In3(PO4)2 (I-43d): theory against experiment

### Volume
| source | value | notes |
|---|---|---|
| DFT-HSE06 | 13.55 Å³/atom | calculated |
| DFT-r2SCAN | 13.38 Å³/atom | calculated |
| lab | 13.34 Å³/atom | 293 K, diffraction |

### Lattice constant a
| source | value | notes |
|---|---|---|
| DFT-r2SCAN | 11.17 Å | calculated |
| lab | 11.152 Å | 293 K, diffraction |